Calculated properties

DFT-PBEsol gives Cd2Zn3S3Te2 (space group R3m) (-0.5% isotropic strain within the (11-20) plane) an atomic volume of 24.6 A^3/atom.
DFT-PBEsol gives La2HgPbSi2 (space group Imm2) (-0.75% uniaxial deformation along [100]) a unit cell dimension a of 4.345 Å, a b-axis lattice constant of 4.586 Å, a c-axis length of 15.16 Å, a volumetric mass density of 8.155 g/cc, a mean distance to the closest neighbouring atom of 2.794 Å and a d_min(Si–first shell) of 2.475 Å.
WC gives SrIn2As2 (space group P6_3/mmc) (-3.6% uniaxial deformation along [11-20]) a calculated E_g of 0.00 eV.
DFT-PBE predicts that a free-standing 2D crystal of PbBi2Te4 has a calculated E_g of 1.06 eV.
DFT-PBE predicts that NbWO5 (space group I4mm) (at 6 GPa) has a ΔV/V of -4.338 %.
In the lab, SrHfO3 (Pnma) shows a Young's modulus of 219.8 GPa (polycrystal). In the lab, SrHfO3 (orthorhombic perovskite, Pnma) shows a shear modulus of 87.9 GPa (ceramic, 298 K, 91% dense, ultrasonic pulse-echo). DFT-PBE gives cubic SrHfO3 (space group Pm-3m) a Hill shear modulus of 99.97 GPa, an E_VRH of 249.2 GPa, a C11 of 341.6 GPa, a C12 of 74.56 GPa and a C44 of 82.24 GPa.
DFT-PBEsol predicts that TiTlAlAs2 (space group P-4m2) has an atomic volume of 24.6 A^3/atom.
PBE+U predicts that Sr2CrOF6 (space group Cc) has an atomic volume of 13.8 A^3/atom.
DFT-PBEsol gives HfSi4C5 (space group I-4m2) (remark: doubtful: the cell is unstable against strain in DFT) a C11 of 429.8 GPa, a C12 of 36.82 GPa, a C13 of 133.9 GPa, a C33 of 346.9 GPa and a C44 of -51.23 GPa.
DFT-PBEsol predicts that Ag2MnSnS4 (space group I-42m) (-1% isotropic strain within the (001) plane) has an atomic volume of 22.4 A^3/atom.
In the lab, unstrained YNbO4 (C2/c) shows a volume of 12.22 Å³/atom (diffraction). DFT-PBEsol gives fergusonite YNbO4 (-1.6% uniaxial deformation along [100]) an atomic volume of 12.0 A^3/atom.
DFT-PBEsol predicts that Ru6Ir (space group P-3m1) (1.5 GPa) has an atomic volume of 13.4 A^3/atom.
MACE-MPA-0 (machine-learned potential) predicts that ScVGa2 (space group Pmmm) has a heat of formation of -0.31 eV per atom.
WC predicts that ordered NiSn0.75Si0.25 (space group Pm) (+1.5% isotropic strain within the (010) plane) has a calculated E_g of 0.00 eV.
rev-vdW-DF2 gives SnPbSTe (space group Pmn2_1) (-3% (010) biaxial strain, out-of-plane dimension fixed) a strain energy of 13.43 meV per atom and a mean in-plane stress σ_∥ (positive = tensile) of -2.132 GPa.
DFT-PBEsol predicts that GaAl3As3Sb (space group R3m) has a frequency of the lowest Γ-point optical mode (negative values denote imaginary frequencies) of 43.29 cm⁻¹.